{"compound": "HfGeO4 (hafnium germanate)", "space_group": "C2/m", "method": "DFT-PBEsol", "remark": "without LO-TO splitting", "highest Γ-point phonon frequency [cm-1]": 909}
{"compound": "chalcopyrite zinc silicon diarsenide", "method": "DFT-PBEsol", "cell length a [angstrom]": 5.594, "unit-cell edge length c [angstrom]": 10.93, "mass per unit volume [g/cm^3]": 4.725, "mean nearest-neighbor separation [angstrom]": 2.387, "experiment": "a = 5.61, c = 10.88 Å, density = 4.7 g/cm³ (chalcopyrite)"}
{"compound": "lead zirconium tantalum oxide (Pb2ZrTaO6)", "space_group": "P4/mmm", "system": "biaxially strained by -2.25% in the (001) plane, cell otherwise fixed", "method": "DFT-PBEsol", "near-Fermi-level density of states (DOS, window half-width ≈ 0.2 eV) [states/eV per atom]": 0.414, "energy relative to the unstrained structure [meV atom⁻¹]": 21.97, "average in-plane stress (σxx + σyy)/2 (tensile > 0) [GPa]": -11.56}
{"compound": "rock-salt silver monobromide", "system": "initial symmetry P21/m", "method": "PET-OMAD-S (machine-learned potential)", "volume per atom [Å³ per atom]": 22.9, "experiment": "volume = 24.04 Å³/atom (diffraction)"}
{"compound": "Al5 As2 P1 Sb2", "space_group": "Cm", "system": "uniaxial [001] strain of -2.4%", "method": "PET-MAD-S 1.6 (machine-learned potential)", "energy relative to the unstrained structure [meV atom⁻¹]": 5.220, "uniaxial stress σ (positive in tension) [GPa]": -2.784}
{"compound": "EuGe2-type calcium disilicide", "system": "biaxially strained by -2.25% in the (11-20) plane", "method": "DFT-PBEsol", "cell length a [angstrom]": 3.821, "unit-cell edge length c [angstrom]": 4.724, "mass per unit volume [g/cm^3]": 2.624, "mean nearest-neighbor separation [angstrom]": 2.541, "shortest Si–neighbor distance in the first coordination shell [angstrom]": 2.348, "maximum distance from Si to its first-shell neighbors [angstrom]": 2.380, "experiment": "unstrained CaSi2 (P-3m1): a = 3.85, c = 5.2 Å (diffraction); unstrained CaSi2 (R-3m): density = 2.5 g/cm³ (298 K)"}
{"compound": "NaAu2", "space_group": "Fd-3m", "system": "at 7.5 GPa", "method": "PET-MAD-S 1.6 (machine-learned potential)", "volume per atom [Å³ per atom]": 18.7, "experiment": "NaAu2 (Fd-3m) at ambient pressure: volume = 20.16 Å³/atom (diffraction)"}
{"compound": "K2NaCl3", "space_group": "I4/mmm", "system": "-2% biaxial strain in the (001) plane", "method": "vdW-DF-cx", "computed direct gap Eg,dir [eV]": 5.241}
{"compound": "forsterite (Mg2SiO4)", "space_group": "Pnma", "method": "DFT-PBE", "computed direct gap Eg,dir [eV]": 4.778, "experiment": "band gap = 8.8 eV (forsterite, olivine, approximate)"}
{"compound": "Ge1 Si1", "space_group": "P6_3/mmc", "method": "PET-OMat-S (machine-learned potential)", "GH [GPa]": 14.36, "VRH Young's modulus [GPa]": 39.83, "energy relative to the Cm phase [meV atom⁻¹]": 372.5}
{"compound": "gallium aluminum phosphide (Ga2AlP3)", "space_group": "P3m1", "system": "uniaxial [0001] strain of -1%", "method": "DFT-PBEsol", "cell length a [angstrom]": 3.861, "unit-cell edge length c [angstrom]": 9.341, "mass per unit volume [g/cm^3]": 3.572, "mean nearest-neighbor separation [angstrom]": 2.348, "shortest Al–neighbor distance in the first coordination shell [angstrom]": 2.354, "maximum distance from Al to its first-shell neighbors [angstrom]": 2.358}
{"compound": "Mg4 Se1 Te3", "space_group": "P3m1", "system": "biaxially strained by +1% in the (0001) plane", "method": "DFT-PBE", "static k value": 8.2}
{"compound": "Ni2 S1 Se1", "space_group": "P-6m2", "system": "3 GPa", "method": "PET-MAD-S 1.6 (machine-learned potential)", "remark": "without LO-TO splitting", "highest Γ-point phonon frequency [cm-1]": 257}
{"compound": "Hf1 O6 Si2", "space_group": "C222", "system": "biaxially strained by -0.8% in the (100) plane", "method": "DFT-PBEsol", "volume per atom [Å³ per atom]": 16.8}
{"compound": "ZnSnO2", "space_group": "P4/nmm", "system": "at 16 GPa", "method": "DFT (LDA)", "computed electronic band gap [eV]": 0.18}
{"compound": "tantalum niobium nitride (Ta2NbN3)", "space_group": "P3m1", "method": "DFT (LDA)", "remark": "doubtful: it includes the strain energy of another functional's geometry", "E_form [eV per atom]": -1.09}